Computed values

| crystal | space group | case | functional | V/N [Å3/atom] | lab value |
|---|---|---|---|---|---|
| Bi4Se4ICl3 | Cm | - | rVV10 | 31.8 | - |
| MgTiIrTl | #216 | - | DFT-r2SCAN | 17.0 | - |
| BiAlO3 | Cm | - | DFT-HSE06 | 12.0 | - |
| VCo2Zn | #123 | - | DFT-PBEsol | 11.3 | - |
| B4As3P | P-43m | - | PET-OMAD-S (machine-learned potential) | 13.1 | - |
| NaICl2 | C2/c | - | WC | 30.2 | - |
| antiperovskite Ca3SnO | - | under biaxial strain of +1.5% in the (110) plane | DFT-PBEsol | 22.4 | unstrained Ca3SnO (Pm-3m): volume = 22.59 Å³/atom (diffraction) |
| GeS2 | #152 | under biaxial strain of +0.75% in the (0001) plane | DFT-PBEsol | 22.9 | unstrained GeS2 (I-42d): volume = 22.88 Å³/atom (diffraction) |